DFT results

| Compound | Space group | Case | measured | Theory | Volume [Å³ per atom] |
|---|---|---|---|---|---|
| HgMgS₂ | No. 115 | +1% (001) biaxial strain | - | DFT (PBE) | 25.0 |
| Na₂Te (sodium telluride) | No. 225 | - | volume = 32.42 Å³/atom (diffraction) | AM05 | 32.4 |
| zinc-blende aluminum nitride | - | - | AlN (P63mc): volume = 10.43 Å³/atom (diffraction) | optB86b-vdW | 10.6 |
| AlIn₂P₃ | No. 119 | - | - | GFN1-xTB (tight binding) | 24.6 |
| B1 niobium monocarbide | - | - | volume = 11.16 Å³/atom (diffraction) | r2SCAN meta-GGA | 11.2 |
| AlH3 | R-3c | at 1.5 GPa | AlH3 (Pnnm) at ambient pressure: volume = 9.52 Å³/atom (293 K, diffraction) | DFT (PBEsol) | 7.7 |
| SnP3 | R-3m | - | volume = 20.65 Å³/atom (diffraction) | PET-MAD-S 1.6 (machine-learned potential) | 20.9 |
| Pt₂Si (diplatinum silicide) | No. 139 | +1% (001) biaxial strain | unstrained Pt2Si (I4/mmm): volume = 15.49 Å³/atom (diffraction) | r2SCAN meta-GGA | 15.6 |
| Zn₂MgO₃ | No. 139 | -1.5% strain applied along the [001] axis | - | PET-OMat-S (machine-learned potential) | 10.0 |
| rock-salt strontium telluride | - | at a pressure of 1 GPa | - | DFT (PBEsol) | 35.2 |
| AlB2-type titanium diboride | - | +2% (0001) biaxial strain | unstrained TiB2 (P6/mmm): volume = 8.59 Å³/atom (diffraction) | r2SCAN meta-GGA | 8.8 |
| rock-salt HfN | Fm-3m | - | volume = 11.53 Å³/atom (diffraction) | DFT (PBEsol) | 11.3 |